Calculated properties

Calculations on cubic Cs₃Sb with DFT-PBEsol yield a cell volume per atom of 46.2 Å³ per atom. Calculations on orthorhombic Ga₅TiV (space group Pmc2₁, No. 26) (under biaxial strain of +2% in the (010) plane) with TPSS yield a density of states within about 0.4 eV of the Fermi energy of 0.504 states/eV per atom. With PET-OMat-S (machine-learned potential), we obtain for hexagonal Ge₂Ni₆Si (space group P6̄, No. 174) a G_VRH of 63.98 GPa, a VRH Young's modulus of 171.1 GPa, a stiffness matrix element C11 of 285.1 GPa, a stiffness matrix element C12 of 140.0 GPa, a stiffness matrix element C13 of 152.1 GPa and a stiffness matrix element C33 of 174.2 GPa. With revPBE, we obtain for a sheet of SnSb2S2Te2 (+1% biaxial strain in its plane) (remark: doubtful) an IP of 4.47 eV. With MS2, we obtain for CuAu-ordered CuInTe₂ (space group P4̄m2, No. 115) a cell volume per atom of 29.4 Å³ per atom. As measured, CuInTe2 (I-42d) has a volume of 29.33 Å³/atom (diffraction). With DFT (LDA), we obtain for rhombohedral FeNaO₆Y₂ (space group R3̄, No. 148) (remark: doubtful) a direction-averaged hole mass mh (harmonic mean) of 0.891 mₑ. Calculations on trigonal SSeTeZn₃ (space group P3m1, No. 156) with Stillinger-Weber (force field) yield a lowest zone-center optical phonon frequency (negative if imaginary) of 63.98 1/cm. Calculations on rhombohedral BiSbSe₃ (space group R3m, No. 160) with PET-MAD-S 1.6+D3(BJ) (machine-learned potential) yield a G_VRH of 20.81 GPa, a VRH Young's modulus of 52.43 GPa, a stiffness matrix element C11 of 75.52 GPa, a stiffness matrix element C12 of 22.32 GPa, a stiffness matrix element C13 of 23.23 GPa and a stiffness matrix element C33 of 46.94 GPa. With CHGNet 0.3.0 (machine-learned potential), we obtain for A15 Mo₃Si (under biaxial strain of -1% in the (110) plane) a cell volume per atom of 14.9 Å³ per atom. As measured, unstrained Mo3Si (Pm-3n) has a volume of 14.64 Å³/atom (diffraction). Calculations on orthorhombic ordered Ba₀.₅Sr₀.₅HfO₃ (space group Imm2, No. 44) (at 20 GPa) with DFT (LDA) yield a calculated lowest direct bandgap of 3.934 eV. With DFT-PBE, we obtain for trigonal ordered HgS₀.₅Se₀.₅ (space group P3m1, No. 156) a lowest zone-center optical phonon frequency (negative if imaginary) of 21.55 1/cm. With PET-OMAD-S (machine-learned potential), we obtain for Be2Pd3 (space group Fmmm) a B0 of 177 GPa. Calculations on AuCu3-type Tl₃Y with DFT-PBEsol yield a density of states within about 0.2 eV of the Fermi energy of 0.464 states/eV per atom, a free-carrier plasma energy averaged over all directions of 6.404 eV and a ρ0λ averaged over transport directions of 11.59 10⁻¹⁶ Ω m². With PBE+D3(BJ), we obtain for hexagonal BiNbSe₄ (space group P6̄m2, No. 187) a cell volume per atom of 24.0 Å³ per atom. With MS2, we obtain for B2AlP2Sb (space group P3m1) a direction-averaged hole mass mh (harmonic mean) of 0.306 mₑ. Calculations on cubic Ba₂O₆TeZn (space group Fm3̄m, No. 225) with DFT-PBE yield a lattice parameter a of 8.263 angstrom, a calculated density of 6.637 g/cc and a mean nearest-neighbour distance of 2.179 angstrom. Calculations on AgAu6Sn5 (space group P3m1) with DFT (LDA) yield a density of states within about 0.4 eV of the Fermi energy of 0.397 states/eV per atom. Calculations on IrCu (space group P-6m2) (+1.5% biaxial strain in the (0001) plane) with DFT-PBEsol yield a density of states within about 0.2 eV of the Fermi energy of 1.263 states/eV per atom, an average vF of 2.829 10⁵ m/s, an E_strain of 9.852 meV per atom and a mean biaxial stress (tension positive) of 7.752 GPa. With DFT-PBE, we obtain for trigonal HPSr₂ (space group P3m1, No. 156) an effective mass of electrons of 1.44 mₑ. With DFT-r2SCAN, we obtain for HfTi3Si8 (space group C222) a density of states within about 0.4 eV of the Fermi energy of 0.311 states/eV per atom. Calculations on hexagonal B₂N₃Sc (space group P6₃/mmc, No. 194) (at the lattice parameters of AlB₂N₃) with r²SCAN+rVV10 yield a density of states within about 0.4 eV of the Fermi energy of 0.580 states/eV per atom. With PBE+U, we obtain for monoclinic GdNb₃O₉ (space group C2/m, No. 12) a formation energy per atom of -3.22 eV/atom. With DFT-PBEsol, we obtain for orthorhombic ordered Hf₀.₅Ti₁.₅N (space group Amm2, No. 38) (-0.5% [010] uniaxial strain) a density of states within about 0.2 eV of the Fermi energy of 0.475 states/eV per atom, an E_strain of 0.406 meV per atom and a uniaxial stress (tension positive) of -1.803 GPa. With PW91, we obtain for orthorhombic BrCd₄PTe₂ (space group Pmm2, No. 25) (uniaxially strained by +2.4% along [100], zero transverse strain) a direction-averaged hole mass mh (harmonic mean) of 0.344 mₑ, an E_strain of 3.513 meV per atom and a uniaxial stress (tension positive) of 1.361 GPa.